First-principles data

Compound; Symmetry; Functional; Remark; Calculated band gap Eg [eV]; experimental value
K2Mo3Te4; Pm-3m, #221; HSE; -; 1.03; -
Mg9W12(OH)2S24I4Cl12; P3; HSE; -; 2.22; -
BiSe; R-3m, #166; r2SCAN+D4; -; 0.00; -
CsNbTe2; P63/mmc, #194; r²SCAN; -; 0.36; -
PrPtGa2; Cmcm, #63; r²SCAN; 4f levels left out; 0.00; -
TaVO5; Pnma; GW (G0W0@r2SCAN); -; 4.27; -
K2LiCuTe2; P-4m2, #115; HSE06+D3; -; 2.36; -
MgSnN2; I41/amd, #141; HSE; -; 2.89; MgSnN2 (alloy, Fm-3m): band gap = 2.3 eV